crystal & symmetry & system & method & average volume per atom [A^3/atom] & experimental value \\
\hline
orthorhombic Fe$_{3}$Ga & No. 71 & - & LDA & 10.9 & Fe3Ga (Pm-3m): volume 12.67 Å³/atom (diffraction) \\
tetragonal Y$_{4}$RuAg$_{3}$ & No. 123 & - & PBEsol & 21.9 & - \\
rhombohedral InGa$_{5}$BAs$_{7}$ & No. 160 & -1.5% [0001] uniaxial strain & PBEsol & 21.9 & - \\
monoclinic Pt$_{2}$BrCl$_{5}$I$_{2}$ & No. 8 & - & rVV10 & 26.0 & - \\
Sc5P4As & Immm & - & HSE06 & 19.0 & - \\
HfTiPd2W2 & Imm2 & +1.5% uniaxial strain along [010] & mBEEF & 16.7 & - \\
tetragonal MgAg$_{2}$SnS$_{4}$ & No. 111 & - & PBEsol & 23.2 & - \\
tetragonal ScAlN$_{2}$ & No. 123 & under 3 GPa pressure & HSE06 & 9.9 & - \\
rhombohedral B$_{5}$P$_{3}$Sb$_{2}$ & No. 160 & - & PBEsol & 14.0 & - \\
tetragonal MgTl$_{2}$SiSe$_{4}$ & No. 121 & - & r2SCAN & 27.0 & - \\
1T-niobium(IV) telluride & No. 164 & -1.5% [1$\bar{1}$00] uniaxial strain & r2SCAN+D3(BJ) & 26.7 & unstrained NbTe2 (C2/m): volume 26.20 Å³/atom (diffraction) \\
rhombohedral In$_{3}$B$_{2}$P$_{2}$As$_{3}$ & No. 160 & - & r2SCAN & 21.4 & - \\
orthorhombic Si$_{2}$Ge$_{3}$C & No. 44 & - & SCAN+rVV10 & 17.7 & - \\
monoclinic Sr$_{2}$BaPbTe$_{4}$ & No. 10 & - & r2SCAN & 38.7 & - \\
monoclinic Pb$_{2}$SnSeTe$_{2}$ & No. 8 & - & PBEsol & 30.9 & - \\
cubic MgLaScIn & No. 216 & - & HSE06 & 26.5 & - \\